First-principles data

| crystal | symmetry | case | expt. | theory | remark | static k value |
|---|---|---|---|---|---|---|
| rhombohedral LaGaO3 | R-3c | +2.4% uniaxial strain along [1-100] | LaGaO3 (Pnma): static permittivity = 27 (by microwave measurement, on a polycrystal) | DFT (r2SCAN) | - | 32 |
| HfAl2MgO6 | R3 | - | - | DFT-PBEsol | - | 13 |
| Na2Mg2PAs | P4mm | - | - | DFT-PBEsol | doubtful | 17 |
| PbCd3Se3S | Cm | - | - | DFT-PBEsol | - | 12 |
| Rb4AuCl3 | Cmmm | on the lattice of Rb4AuBr3 | - | DFT-PBEsol | - | 8 |
| AlCuS2 | P6_3/mmc | - | AlCuS2 (I-42d): static permittivity = 7.78 (average over crystal directions) | r²SCAN+D3(BJ)-ATM | - | 9 |
| cubic ZrBaO3 | - | - | static permittivity = 43 (perovskite, 298 K) | DFT-PBEsol | doubtful: two programs disagree under PBEsol | 74 |
| ScRbTe2 | R-3m | -1% strain applied along the [1-100] axis | - | DFT-PBEsol | doubtful | 16 |